DFT results

PBEsol+D3(BJ) run on hexagonal ILi in No. 194 finished: θD^el = 220.8 K [expt.: ILi (Fm-3m): Debye temperature = 200 K (from the low-temperature heat capacity)]
optB88-vdW run on SrAg2S2 in I4/mmm finished: θD^el = 215.1 K
MEAM (force field) run on monoclinic Co₃Fe₂Ni₃ in No. 6 finished: θD^el = 480.3 K
DFT-PBEsol run on tetragonal GaNi₂W in No. 123 finished: θD^el = 385.0 K
DFT-PBEsol run on trigonal KP₂Pb₂Rb in No. 156 finished: θD^el = 174.4 K
PET-OMat-S (machine-learned potential) run on rhombohedral Mn₂MoN in No. 166 (remark: not the ground state) finished: θD^el = 317.1 K
DFT-r2SCAN run on tetragonal Br₄Cs₂Mn in No. 139 (remark: not the ground state) finished: θD^el = 131.7 K
DFT-PBEsol run on orthorhombic CoIr₂Ta in No. 38, with the lattice vectors of MoIr₂Co finished: θD^el = 441.9 K
DFT-PBEsol run on tetragonal AuVZr₂ in No. 123 finished: θD^el = 236.1 K
DFT-PBEsol run on tetragonal K₂Nb₂O₇Sr in No. 139 finished: θD^el = 489.9 K
DFT-PBEsol run on orthorhombic As₂CrV in No. 26 finished: θD^el = 503.6 K
HSE12s run on rhombohedral AlAu₂GaO₄ in No. 166 finished: θD^el = 400.0 K